Computed values

With PBE, we obtain for zinc selenide (ε_[111] = -2%, uniaxial) a V/N of 24.1 Å^3/atom. In the lab, unstrained ZnSe (F-43m) shows a volume of 22.55 Å³/atom (diffraction). Calculations on trigonal ordered CdS0.5Se0.5 [#156] with PET-OMAD-S (machine-learned potential) yield a V/N of 26.4 Å^3/atom. With PBE+D3(BJ), we obtain for W3MoS2Se6 [Pm] (-1.5% uniaxial strain along [010]) a V/N of 19.1 Å^3/atom. Calculations on tetragonal ordered CsBr0.5I0.5 [#123] (biaxially strained by -1.5% in the (001) plane) with PBE yield a V/N of 45.3 Å^3/atom.